ordered Sr₀.₈Ba₀.₂O (I4/mmm, no. 139) | r2SCAN (remark: without LO-TO splitting) | highest optical phonon frequency at Γ: 448 cm^-1
RuPtO4 (Cmmm), at 4 GPa | SevenNet-0 (machine-learned potential) (remark: without LO-TO splitting) | highest optical phonon frequency at Γ: 674 cm^-1
BaSrNb₂O₆ (Fm3̄m, no. 225), at p = 10 GPa | PET-OMat-S (machine-learned potential) (remark: without LO-TO splitting) | highest optical phonon frequency at Γ: 822 cm^-1
germanium disulfide (P3₁21, no. 152), (0001)-plane biaxial strain: -0.75% | HISS (remark: without LO-TO splitting) | highest optical phonon frequency at Γ: 444 cm^-1
Ti₃AuN (Pm3̄m, no. 221), (001)-plane biaxial strain: +2% | HSE06 (remark: without LO-TO splitting) | highest optical phonon frequency at Γ: 705 cm^-1
Li₂CdSiSe₂STe (Cm, no. 8), (001)-plane biaxial strain: +0.8% | r2SCAN (remark: without LO-TO splitting) | highest optical phonon frequency at Γ: 487 cm^-1
ZrWAg (P4/nmm) | HSE06 (remark: without LO-TO splitting) | highest optical phonon frequency at Γ: 215 cm^-1
Ru₂CuAl (Fm3̄m, no. 225) | PBEsol (remark: without LO-TO splitting) | highest optical phonon frequency at Γ: 339 cm^-1
ReB2-type ruthenium diboride, uniaxial ε_[0001] = +2%, ε_⊥ = 0 | PET-OMAD-S (machine-learned potential) (remark: without LO-TO splitting) | highest optical phonon frequency at Γ: 705 cm^-1
ScNiRhSi₂ (I4̄m2, no. 119) | SevenNet-l3i5 (machine-learned potential) (remark: without LO-TO splitting) | highest optical phonon frequency at Γ: 476 cm^-1
Zr₂AgGa (P4/mmm, no. 123) | HSE06 (remark: without LO-TO splitting) | highest optical phonon frequency at Γ: 211 cm^-1
β-GaSe (P63/mmc), +1.5% uniaxial strain along [1-100] | r2SCAN+D3(BJ) (remark: without LO-TO splitting) | highest optical phonon frequency at Γ: 308 cm^-1; vs expt.: unstrained GaSe (hexagonal layered (beta), P63/mmc): highest zone-centre phonon = 306.4 cm⁻¹ (single crystal, Raman scattering)
RbMgCsF₄ (I4mm, no. 107) | PBEsol (remark: without LO-TO splitting) | highest optical phonon frequency at Γ: 430 cm^-1
3R-copper aluminum oxide, (101̄0)-plane biaxial strain: +1% | r2SCAN (remark: without LO-TO splitting) | highest optical phonon frequency at Γ: 756 cm^-1; vs expt.: unstrained CuAlO2 (delafossite, R-3m): highest zone-centre phonon = 767 cm⁻¹ (powder, Raman spectroscopy)
Li2BaAsP (I4mm) | PBEsol (remark: without LO-TO splitting) | highest optical phonon frequency at Γ: 383 cm^-1
CaAg₂In (Fm3̄m, no. 225) | PET-OMAD-S (machine-learned potential) (remark: without LO-TO splitting) | highest optical phonon frequency at Γ: 204 cm^-1
Rb₂SCl₄I₂ (I4/mmm, no. 139) | r2SCAN (remark: without LO-TO splitting) | highest optical phonon frequency at Γ: 276 cm^-1
La₂Mn₂O₃Te₂ (I4/mmm, no. 139), (100) in-plane biaxial strain of -2.4%, no out-of-plane cell relaxation | HSE06 (remark: without LO-TO splitting) | highest optical phonon frequency at Γ: 471 cm^-1
MgLu2GeO6 (R3) | r2SCAN (remark: without LO-TO splitting) | highest optical phonon frequency at Γ: 688 cm^-1
P₂OS₂ (Cmc2₁, no. 36) | rVV10 (remark: without LO-TO splitting) | highest optical phonon frequency at Γ: 1086 cm^-1
Al2O3 (P63/mmc) | HSE06 (remark: without LO-TO splitting) | highest optical phonon frequency at Γ: 856 cm^-1; vs expt.: Al2O3 (corundum, R-3c): highest zone-centre phonon = 751 cm⁻¹ (ceramic, Raman backscattering)
Hf₂VMo₂ (R3̄m, no. 166) | PBEsol (remark: without LO-TO splitting) | highest optical phonon frequency at Γ: 218 cm^-1
zinc-blende CdTe (F-43m), +1.6% uniaxial strain along [110] | r2SCAN (remark: without LO-TO splitting) | highest optical phonon frequency at Γ: 136 cm^-1; vs expt.: unstrained CdTe (F-43m): highest zone-centre phonon = 141 cm⁻¹ (Raman scattering)
CoNi₃Pd₂ (P2/m, no. 10) | HSE06 (remark: doubtful; without LO-TO splitting) | highest optical phonon frequency at Γ: 262 cm^-1